CaCo2SiSn (I4mm); BEEF-vdW; formation energy from the elements: -0.3 eV atom⁻¹
ordered NaBa0.25Sr0.75As (P-43m); GGA-PBEsol; formation energy from the elements: -0.8 eV atom⁻¹
In3HgCd2Sb3S3 (Cm); r²SCAN; formation energy from the elements: -0.4 eV atom⁻¹
Pt5Rh (C2/m); rVV10 (remark: doubtful: it includes the strain energy of another functional's geometry); formation energy from the elements: 0.0 eV atom⁻¹
ordered CdGe0.5Si0.5AsP (C2); r²SCAN+SOC; formation energy from the elements: -0.2 eV atom⁻¹
Ba2SbZnN (P4/mmm); MS0; formation energy from the elements: -0.3 eV atom⁻¹
CsO4I (I4_1/amd); LDA; formation energy from the elements: -0.9 eV atom⁻¹
BaMgSe2 (Cmcm); GGA-PBEsol; formation energy from the elements: -1.6 eV atom⁻¹
Ti2ZrTa3N6 (P4/mmm); GGA-PBEsol; formation energy from the elements: -1.5 eV atom⁻¹
Nb3TiC2Sn2 (P3m1); r²SCAN; formation energy from the elements: -0.6 eV atom⁻¹
Zn2CdSe2S (Cc); r²SCAN; formation energy from the elements: -0.9 eV atom⁻¹
In4Rh3 (Cmmm); r²SCAN; formation energy from the elements: -0.5 eV atom⁻¹
LaAg3AuIn (R3m); LDA (remark: doubtful: it includes the strain energy of another functional's geometry); formation energy from the elements: -0.3 eV atom⁻¹
Rh3Sc (P6_3/mmc); AM05; formation energy from the elements: -0.5 eV atom⁻¹ [experimental value: Rh3Sc (Pm-3m): formation enthalpy = -207 kJ/mol (give or take 0.015, by direct synthesis calorimetry)]
HfTi3Ga4Sb4 (I4mm); r²SCAN; formation energy from the elements: -0.3 eV atom⁻¹
Cd5ZnSe4Te2 (Cm); PET-MAD-S 1.6+D3(BJ) (machine-learned potential); formation energy from the elements: -0.7 eV atom⁻¹
In2ZnCu2Se5 (Cm); SevenNet-0 (machine-learned potential); formation energy from the elements: -0.5 eV atom⁻¹
RhNaTe2 (R3m); r²SCAN; formation energy from the elements: -0.7 eV atom⁻¹
TaMg4PN6 (Cm); PET-OMAD-S (machine-learned potential); formation energy from the elements: -1.1 eV atom⁻¹
ordered In0.4Ga0.4Al0.2Sb (I-4m2); r²SCAN+D4 (remark: doubtful: it includes the strain energy of another functional's geometry); formation energy from the elements: -0.2 eV atom⁻¹
BiAsTe3 (P2_1/m); GGA-PBEsol; formation energy from the elements: -0.1 eV atom⁻¹
InB5P6 (R3); PET-OMat-S (machine-learned potential); formation energy from the elements: -0.1 eV atom⁻¹
Zn3S2Te (R3m); r²SCAN; formation energy from the elements: -0.8 eV atom⁻¹
Al4N3P (Cm); HSE (remark: doubtful: it includes the strain energy of another functional's geometry); formation energy from the elements: -1.1 eV atom⁻¹
AlWTa (Fmm2); SOGGA; formation energy from the elements: -0.1 eV atom⁻¹
Fe3Mn (Pm-3m); r²SCAN; formation energy from the elements: 0.1 eV atom⁻¹
ordered CsAlSe1.5S0.5 (Pm); GGA-PBEsol; formation energy from the elements: -1.2 eV atom⁻¹
PtLi2H4 (I4/mmm); PET-MAD-S 1.6 (machine-learned potential); formation energy from the elements: -0.4 eV atom⁻¹
SnAgI3 (P1); SevenNet-l3i5+D3(BJ) (machine-learned potential) (remark: doubtful); formation energy from the elements: -0.6 eV atom⁻¹
Ti2ZrGeO8 (I-4); r²SCAN (remark: doubtful: two programs disagree under PBEsol); formation energy from the elements: -3.0 eV atom⁻¹
PdCaBr5 (C2/c); HSE; formation energy from the elements: -1.2 eV atom⁻¹
Pd2LaSi (R-3m); GGA-PBEsol; formation energy from the elements: -0.9 eV atom⁻¹